Computed values

| Formula | Symmetry | System | lab value | Method | Result |
|---|---|---|---|---|---|
| Ag3In3SnSb | Pmm2, #25 | - | - | PBE+D3 | density of states within about 0.2 eV of the Fermi level 0.371 states/eV per atom |
| wurtzite gallium nitride | P63mc, #186 | ε_[1-100] = +2.4%, uniaxial | - | GFN1-xTB (tight binding) | lowest optical phonon at the zone centre (negative if imaginary) 96.27 cm⁻¹ |
| V2CrTa3C6 | C2/m | +0.8% biaxial strain in the (100) plane | - | PBEsol | density of states within about 0.4 eV of the Fermi level 0.472 states/eV per atom; spin polarisation near the Fermi level 11.25 %; largest spin moment on one atom 1.467 μB; energy relative to the unstrained cell 2.589 meV/atom; mean in-plane stress, positive in tension 5.255 GPa |
| ErReAu4 | F-43m, #216 | constrained to the ErRePt4 lattice | - | PBEsol | largest spin moment on one atom 2.568 μB |
| Hg2TeO3 | Pma2 | - | volume 19.69 Å³/atom (diffraction) | rVV10 | volume 20 Å³/atom |
| InVCSn | P3m1, #156 | at a pressure of 0.5 GPa | - | PBE | volume 20 Å³/atom |
| Co3Zn6Al4 | P63/mmc, #194 | - | - | PBE | energy of formation -0.2 eV/atom |
| Y2SiGeO7 | Cm | - | - | MACE-MPA-0+D3(BJ) (machine-learned potential) | volume 14 Å³/atom |
| Cs2AgAlCl6 | Fm-3m | - | - | PBE | volume 28 Å³/atom |
| InGa3Al2N6 | Pm | - | - | SevenNet-l3i5 (machine-learned potential) | volume 12 Å³/atom |
| lead fluoride | Fm-3m, #225 | (111) biaxial strain, ε = -1.5% | - | LDA | energy relative to the unstrained cell 2.460 meV/atom; mean in-plane stress, positive in tension -1.649 GPa |
| Mg2CdSbCl3 | P4/mmm | - | - | PBE | shear modulus (Hill average) 23.10 GPa; Young's modulus (Hill average) 58.76 GPa; elastic constant C11 76.97 GPa; elastic constant C12 19.29 GPa; elastic constant C13 25.70 GPa; elastic constant C33 94.37 GPa |